Computed values

non-crystalline Ga-Zn oxide of metal composition Ga:Zn = 5:1, metal atom (of those within 4 Å) whose 1s level changes most at interstitial H (charge +1) | LAK ΔSCF on r2SCAN geometries (remark: not checked against measurements; a learned potential made the glass; some sites include a lasting rearrangement of the glass) | 1σ scatter in ΔE_B(Ga 2p) over 4 sites where the atom is Ga: 0.29 eV | 1σ scatter in ΔE_B(Zn 2p) over 4 sites where the atom is Zn: 0.72 eV
gas-phase reaction SnH3Br → SnH2Br + H | a collision-limit estimate on ωB97M(2)//PBE0-D3(BJ) (remark: not checked against measurements) | upper bound on log10(k∞/s⁻¹) at 200 °C: -17.2 | upper bound on log10(k∞/s⁻¹) at 300 °C: -11.2 | upper bound on log10(k∞/s⁻¹) at 400 °C: -7.0
TiN(111), with a full layer of O in the places of the next N, and H on one O in three, carrying the product of O-H* + RuCp2 → O-Ru(C5H5)* + CpH, reaction Ru(C5H5)* + H2 → RuH(C5H5)* + H* (with that H on an atom that held the fragment), 0.93 nm² cell, gas at 10 Pa | transition-state theory on optB88-vdW//r2SCAN+rVV10 (remark: not checked against measurements; the product can fall back, so it assumes a further step that takes 1 s) | log10 of the net rate per site in s⁻¹ at 150 °C, for this reaction in the absence of competing ones: -18.1 | log10 of the net rate per site in s⁻¹ at 250 °C, for this reaction in the absence of competing ones: -16.7 | log10 of the net rate per site in s⁻¹ at 350 °C, for this reaction in the absence of competing ones: -15.8 | log10 of the net rate per site in s⁻¹ at 450 °C, for this reaction in the absence of competing ones: -15.1
amorphous HfO2 with 6.7 OH per nm², (cyclopentadienyl)tris(dimethylamido)hafnium adsorbed on a full inhibitor layer of benzenethiol (bound by PhSH + OH* → C6H5S* + H2O; 4.2 per nm²), 1.19 nm² cell, gas at 10 Pa | transition-state theory on r2SCAN+rVV10 (remark: not checked against measurements; one patch of a glass that a learned potential made; with estimated vibrations) | log10 of the equilibrium site occupancy (fraction of sites) by the intact molecule at 250 °C, neglecting reactions: -8.2
amorphous In-Ga-Zn oxide (In:Ga:Zn = 2:2:1), O atom (bonded to 1 In and 2 Ga; 3.27 Å from the defect) at interstitial H (charge -1; as H on metal; nearest metals Ga at 1.6 Å, In at 1.9 Å, Ga at 2.7 Å, Zn at 3.1 Å and Ga at 3.2 Å) | r²SCAN (remark: such values missed their lab check; a learned potential made the glass; usually not the lowest form at this charge; the sign means little, as η is near 1) | ¹⁷O C_Q: 4.55 MHz | quadrupole asymmetry parameter η: 0.96
cubic Mo (molybdenum) [Im-3m], freestanding 0.45-nm-thick (110)-oriented thin film, 2 atomic layers, 300 K, current along [001] | RPBE on rescaled r2SCAN geometries (remark: not checked against measurements) | Sharvin conductance per width G_Sh/W at a Fermi-level offset of -0.2 eV: 10.8 G₀/nm | Sharvin conductance per width G_Sh/W at a Fermi-level offset of -0.1 eV: 11.0 G₀/nm | Sharvin conductance per width G_Sh/W at a Fermi-level offset of +0.1 eV: 10.8 G₀/nm | Sharvin conductance per width G_Sh/W at a Fermi-level offset of +0.2 eV: 11.1 G₀/nm
Ti2CN [I41/amd], H trapped at a vacancy of Ti, H next to 1 C, including the vacancy's formation, H taken from H2 gas, removed Ti referred to the pure element | r²SCAN (remark: not checked against measurements) | energy of solution ΔE_sol (ZPE not included): 5.31 eV | dissolution energy including zero-point vibrational energy: 5.42 eV
beta-silicon nitride, interstitial carbon, charge +3, spin 1/2, about Cs symmetry, nucleus: Si with 4 N at 1.70 to 1.86 Å, 2.83 Å from the atom with the most spin, mean of 2 alike | PBEsol on HSE06 geometries (remark: the isotropic part lacks core polarization) | isotropic hyperfine constant a(²⁹Si): -29.9 MHz | ²⁹Si anisotropic HFCC A_aniso (A∥ = A_iso + 2A_aniso): -2.31 MHz
dried amorphous SiO2, with strained, exposed Si and 1.4 free OH per nm², surface O atom (bonded to H and Si; donating an H bond to O; 0.8 Å below the adsorbate-free surface's top heavy atom) beside reacted HCOOH (split into CHO2 (on Si) and H (on O)), coverage 0.69 per nm² | HSE06 ΔSCF on r2SCAN+rVV10 geometries (remark: its lab check passed, but had no case like this; one small patch, and a learned potential made the glass; the surface is metastable, as it has a lower form; other products may be lower) | BE(O 1s) relative to E_vac of the surface prior to adsorption (single-line experimental calibration): 538.05 eV | O 1s binding energy shift relative to the substrate peak: -0.11 eV
freestanding Ga2O3 membrane with (100) faces and 3 cation layers, taken from the β polymorph (C2/m), indexed on a 12.2 × 3.0 × 5.8 Å cell, bare | r2SCAN+rVV10 (remark: this method missed its lab check) | interlayer relaxation between cation layers 1 and 2 relative to the bulk (numbered from the surface with the higher vacuum level): 3.6 % | interlayer relaxation between cation layers 2 and 3 relative to the bulk (numbered from the surface with the higher vacuum level): 0.1 %
HCl adsorbed on diamond(100)-(2×1) with one H on each dimer atom, coverage 0.99 per nm², intact | r2SCAN+rVV10 | surface preparation energy (distortion to the adsorption geometry): 0.00 eV | adsorbate distortion energy: 0.00 eV | interaction energy between the deformed adsorbate and the deformed surface: -0.17 eV | non-local van der Waals contribution to the adsorption energy: -0.10 eV | ΔZPE of adsorption: 0.02 eV | maximum harmonic frequency of the adsorbate: 2903 1/cm
hydroxylated wurtzite ZnO(0001) (5.6 bridging OH nm⁻²), reaction O-H* + AlCl3 → O-AlCl2* + HCl (first ligand exchange), 1.08 nm² cell | r2SCAN+rVV10 (remark: the polar slab has an unscreened field) | zero-point correction to the activation barrier (from an intermediate): -0.14 eV | ZPE correction to the transition state energy, referenced to the separated reactants: -0.04 eV | ZPE correction to the reaction energy, separated reactants → separated products: -0.05 eV
acetic acid adsorbed on 4H-SiC(0001), with one H on each top Si atom, coverage 1.02 per nm², intact | r2SCAN+rVV10 | surface preparation energy (distortion to the adsorption geometry): 0.00 eV | adsorbate distortion energy: 0.00 eV | interaction energy between the deformed adsorbate and the deformed surface: -0.23 eV | non-local van der Waals contribution to the adsorption energy: -0.17 eV
(CH3)3CNH adsorbate on a Mo/Si-terminated (110) slab of tetragonal MoSi2 | r2SCAN+rVV10//rev-vdW-DF2 (remark: the same calculation in rev-vdW-DF2 missed its lab check) | E_form (ref. CH4(g), NH3(g), H2(g)): 1.93 eV
first TS of Si-N bond scission by HCl in aqueous solution (Si(NHSiH3)2(OH)-NHSiH3 cluster model of silicon nitride), 3 further explicit waters, etchant at 1 mol/L, its parts already together, associative path; at this point: Si-Cl forms | ωB97M-V/SMD//B3LYP-D4 | Si–N(leaving group) Wiberg bond index: 0.50 | charge of the central Si in Knizia's intrinsic atomic orbital scheme: 1.72 e | IAO charge on the leaving N: -0.94 e | Wiberg bond index of the forming Si–Cl bond: 0.27
zincblende SiGe, vacancy on the silicon sublattice, an ordered alloy, charge -1, spin 3/2, about Td symmetry, nucleus: Si with 4 Ge at 2.40 to 2.41 Å, 4.76 Å from the atom with the most spin, mean of 12 alike | r2SCAN on HSE06 geometries | spin density integrated over the atom's Voronoi cell: -0.001 electrons
cluster of 6 Pt atoms on Ir(111), lowest form found, unreacted with the surface | GGA-PBEsol (remark: the same calculation in r2SCAN+rVV10 missed its lab check; a larger cell may hold a lower, longer shape) | energy gain per atom on clustering of isolated adatoms (positive if clustering is favourable): 0.60 eV | detachment energy of one atom to an isolated adatom: 1.06 eV | E_f/atom, referenced to the bulk metal: 0.42 eV | ΔE of fission into supported clusters of size 4 and 2: 1.62 eV | ΔE of fission into supported clusters of size 3 and 3: 1.42 eV
rutile SnO2 [P42/mnm] | GGA-PBEsol | O–Sn distance to the 3 nearest Sn neighbors: 2.07 angstrom | harmonic oxygen–tin stretch constant for the 3 closest tin atoms: 7.3 eV/Å² | interatomic distance between O and the closest other O atom: 2.61 angstrom | O–O stretching force constant for the nearest O neighbor: 4.4 eV/Å²
orthorhombic Li2La2Ge3 [Cmcm], axes a < c < b | r²SCAN | cell parameter a: 4.551 angstrom | b-axis length: 19.029 angstrom | c-axis lattice parameter: 7.039 angstrom [experiment: a = 4.531, b = 19.001, c = 7.008 Å (200 K, diffraction, on the paper's own axes)]
hexagonal Ru (ruthenium) [P6_3/mmc], freestanding 1.22-nm-thick (11-20)-oriented thin film, 9 atomic layers, 300 K, current along [1-100] | PBEsol + non-self-consistent spin-orbit coupling on rescaled r2SCAN geometries (remark: not checked against measurements; functionals differ widely on its moments) | ballistic Landauer conductance per width: 11.0 G₀/nm | ballistic electrical conductance divided by cross-section area: 0.703 ×10¹⁵ S/m² | (G_bal/A)/(G_bal/A)_bulk: 0.499 | ratio of electrical conductivity to that of the bulk for a common constant relaxation time: 0.184
the sublimation 1/2 Al2(dmae)2Cl4(s) → AlC4Cl2H10NO(g), molecular crystal, space group P21/c, 2 formula units per primitive cell, hypothetical packing copied from the Ga analogue | r2SCAN-D4//rev-vdW-DF2 (remark: the same calculation in rev-vdW-DF2 missed its lab check on differences between like compounds) | sublimation energy at 0 K without ZPE: 170.6 kJ mol⁻¹ | latent heat of sublimation at 298 K: 163.9 kJ mol⁻¹
one layer of pseudomorphic Ru on Cu(111) | GGA-PBEsol (remark: the added element's arrangement is assumed) | work function Φ: 5.60 eV
Ti(NMe2)4 adsorbed on bare W(110), coverage 0.88 per nm², intact | vdW-DF2 (remark: the same calculation in r2SCAN+rVV10 missed its lab check; at best metastable, as a reacted form is lower in r2SCAN+rVV10) | E_ads (negative for stable adsorption): -1.70 eV
non-crystalline In-Ga oxide of metal composition In:Ga = 1:2, O atom (of a hydroxyl; neighbours In at 2.09 Å (which has 5 O), In at 2.15 Å (6 O); H at 0.977 Å; 0.98 Å from the defect) at an O vacancy holding two H (charge +2; as one H on metal and a hydroxyl; the missing O was bonded to 1 In and 2 Ga; nearest metals Ga at 1.8 Å, In at 2.1 Å, Ga at 2.2 Å, In at 3.3 Å and Ga at 3.6 Å) | r2SCAN ΔSCF (remark: a learned potential made the glass; the structure isn't a minimum in HSE06; without the cell's charged background, about 0.2 eV higher per unit of positive charge) | O 1s core-level binding energy shift relative to the O average in the defect-free film: 0.69 eV
RuO4 adsorbed on amorphous Si2N2O with 1.7 NH2, 3.4 OH and 3.4 NH per nm², coverage 0.85 per nm², reacted: RuNO4H2 (with NH2 from the surface, on Si) | RPBE-D3//r2SCAN+rVV10 (remark: not checked against measurements; one small patch, and a learned potential made the glass; the surface is metastable, as it has a lower form; other products may be lower) | adsorption energy with surface reaction, referenced to the gas-phase molecule (exothermic negative): 0.04 eV
the reaction SiClF3* → SiF3* + Cl* on Si-terminated TaSi2(10-12) | harmonic transition-state theory on RPBE//rev-vdW-DF2 | lg(k_rev/s⁻¹) at 300 °C, site-normalised, unit coverages: 1.9 | reactive sticking coefficient at 300 °C (log10): -11.5
cleavage of the Ge–O bond by H3PO4 in water for the Ge(OH)F2-OGe(OH)3 cluster model of GeO2, 3 further explicit waters, etchant at 1 mol/L, associative path | ωB97M-V/SMD//B3LYP-D4 (remark: this method missed its lab check) | electronic energy of INT3 (adduct) relative to the separated reactants: -95.0 kJ mol⁻¹ | electronic energy of the fourth transition state relative to the separated reactants (2 H transfers): -71.5 kJ/mol | ΔE(INT4, adduct) vs. separated reactants: -85.3 kJ mol⁻¹ | electronic energy of the 5th TS (Ge-O bond breaks) minus the sum of the electronic energies of the isolated reactants: -76.0 kJ mol⁻¹ | electronic energy of the post-reactive complex measured from the reactants at infinite separation: -90.7 kJ mol⁻¹
amorphous TiO2 network, one H2O molecule, at one cell's bottleneck, centred 2.04 Å from the nearest atom of the undisturbed glass, closest contact H to O 1.59 Å | transition-state theory on r2SCAN+rVV10 (remark: not checked against measurements; a learned potential made the glass; for the intact gas, which may also react with the glass; the gas only turns or shifts at the saddle; a lower path may be missing; uncertain by an order of magnitude or more; a real film may be far more permeable) | decimal logarithm of the permeability P (mol m⁻¹ s⁻¹ Pa⁻¹) of that simulation cell in the dilute-gas limit at 200 °C: -32.0 | decimal logarithm of the permeability P (mol m⁻¹ s⁻¹ Pa⁻¹) of that simulation cell in the dilute-gas limit at 400 °C: -27.3
the gas-phase dissociation NbO2⁺ → NbO⁺ + O | ωB97M-V//ωB97X-D3(BJ) (remark: not checked against measurements; unsure, as CCSD(T) disagrees) | dissociation energy D_0: 5.60 eV
TiCl4 adsorbed on the Cl-precovered Si-terminated C54-TiSi2(111) surface (5.9 Cl/nm²), 1.36 nm² cell | rev-vdW-DF2 (remark: the surface itself rearranges; the layer rearranges into a higher form than its reference, and a lower one may exist) | d_min(Ti–Si), adsorbate Ti to surface Si: 2.47 angstrom | d_min(Cl–Si), adsorbate Cl to surface Si: 2.19 angstrom | d_min(Cl–Ti), adsorbate Cl to surface Ti: 2.51 angstrom | maximum Ti-Cl bond length within the adsorbate: 2.67 angstrom
non-crystalline In-Ga oxide of metal composition In:Ga = 3:1, In atom (bonded to 6 O at 2.07 to 2.43 Å), defect-free, quenched sample 2 | r2SCAN with semicore states (remark: such values missed their lab check, which had only other elements; a learned potential made the glass; the sign means little, as η is near 1) | ¹¹⁵In NQCC (C_Q): -193 MHz
AB-type thermal ALD process (A = NiCp2, B = SiH2I2) for NiSi2 on the Si-terminated NiSi2(111) surface, doses: 10 Pa for 2 s then 100 Pa for 10 s, with 5 s purges | a mean-field microkinetic model on rev-vdW-DF2 (worse than guessing on published processes) (remark: this model missed its lab check; growth from the precursor alone may be false; the model has no sink for the precursor's carbon, so any that stays limits growth; some by-products' volatility is assumed; the precursor may go on decomposing, so the real window may end far lower; the film may be impure) | ALD window start temperature (temperature scan 50 to 400 °C): 375 °C